First-principles data

Mo1 N4 Nb3 [P-6m2, no. 187] by DFT (r2SCAN) (remark: without LO-TO splitting) -> highest-frequency Γ mode without LO–TO splitting 662 cm-1
Ga3 Ni2 [P-3m1, no. 164] by DFT-PBEsol (remark: without LO-TO splitting) -> highest-frequency Γ mode without LO–TO splitting 273 cm-1
CsCl-type LiAg [Pm-3m, no. 221], (110) plane strained biaxially by +1% by DFT (r2SCAN) (remark: without LO-TO splitting) -> highest-frequency Γ mode without LO–TO splitting 329 cm-1
Al2NP [P-4m2] by DFT (LDA) (remark: without LO-TO splitting) -> highest-frequency Γ mode without LO–TO splitting 546 cm-1
N3 Nb1 Ta1 Ti1 [I4mm, no. 107] by DFT-PBEsol (remark: without LO-TO splitting) -> highest-frequency Γ mode without LO–TO splitting 618 cm-1
lithium hydride [Fm-3m, no. 225] by DFT-PBE (remark: without LO-TO splitting) -> highest-frequency Γ mode without LO–TO splitting 586 cm-1; vs experiment: highest zone-centre phonon = 592 cm⁻¹ (zone-centre TO phonon)
Al2 B1 P3 [P3m1, no. 156], (0001) plane strained biaxially by -0.8% by DFT-PBEsol (remark: without LO-TO splitting) -> highest-frequency Γ mode without LO–TO splitting 705 cm-1
C1 N2 Nb1 W2 [P-6m2, no. 187] by DFT (r2SCAN) (remark: without LO-TO splitting) -> highest-frequency Γ mode without LO–TO splitting 695 cm-1
ordered Nb0.5Ta0.5Mo [Fm-3m, no. 225] by DFT-PBEsol (remark: without LO-TO splitting) -> highest-frequency Γ mode without LO–TO splitting 250 cm-1
Ag1 Pt2 Ru1 [P3m1, no. 156] by SevenNet-0 (machine-learned potential) (remark: without LO-TO splitting) -> highest-frequency Γ mode without LO–TO splitting 204 cm-1
Ru2Pt [P-3m1] by PET-OMAD-S (machine-learned potential) (remark: without LO-TO splitting) -> highest-frequency Γ mode without LO–TO splitting 262 cm-1
full-Heusler LiPd2Ge by DFT-PBEsol (remark: without LO-TO splitting) -> highest-frequency Γ mode without LO–TO splitting 405 cm-1
trinickel silicide [Pm-3m, no. 221], under uniaxial strain of +0.8% in the [111] direction by GFN1-xTB (tight binding) (remark: without LO-TO splitting) -> highest-frequency Γ mode without LO–TO splitting 160 cm-1
Ta1 W2 [I4/mmm, no. 139] by DFT-PBEsol (remark: without LO-TO splitting) -> highest-frequency Γ mode without LO–TO splitting 210 cm-1
beryllium tungstate [F-43m, no. 216] by DFT-PBEsol (remark: without LO-TO splitting) -> highest-frequency Γ mode without LO–TO splitting 1076 cm-1
H1 N1 Pb2 [R-3m, no. 166] by PET-OMAD-S (machine-learned potential) (remark: without LO-TO splitting) -> highest-frequency Γ mode without LO–TO splitting 358 cm-1
hcp rhenium, (0001) plane strained biaxially by -2.4% by EAM (force field) (remark: without LO-TO splitting) -> highest-frequency Γ mode without LO–TO splitting 250 cm-1
ZB gallium(III) arsenide, pressurized to 8 GPa by PET-OMAD-S (machine-learned potential) (remark: without LO-TO splitting) -> highest-frequency Γ mode without LO–TO splitting 293 cm-1; vs experiment: GaAs (F-43m) at ambient pressure: highest zone-centre phonon = 269 cm⁻¹ (far-infrared ellipsometry)
Cu2 Pt1 Ti1 [Fm-3m, no. 225] by DFT (LDA) (remark: without LO-TO splitting) -> highest-frequency Γ mode without LO–TO splitting 252 cm-1
CaF2-type nickel disilicide, [001], [110] shear strain component = +1.5% by GFN1-xTB (tight binding) (remark: without LO-TO splitting) -> highest-frequency Γ mode without LO–TO splitting 193 cm-1
hcp hafnium, [1-100], [11-20] shear strain component = +4.5% by DFT-PBEsol (remark: without LO-TO splitting) -> highest-frequency Γ mode without LO–TO splitting 103 cm-1
CaZn2P2 [P-3m1], -2% uniaxial strain along [0001] by DFT-PBEsol (remark: without LO-TO splitting) -> highest-frequency Γ mode without LO–TO splitting 305 cm-1
3R-copper scandium oxide by DFT-PBEsol (remark: without LO-TO splitting) -> highest-frequency Γ mode without LO–TO splitting 696 cm-1
C1 Hf1 N2 Ti2 [I4/mmm, no. 139] by PET-OMat-S (machine-learned potential) (remark: without LO-TO splitting) -> highest-frequency Γ mode without LO–TO splitting 633 cm-1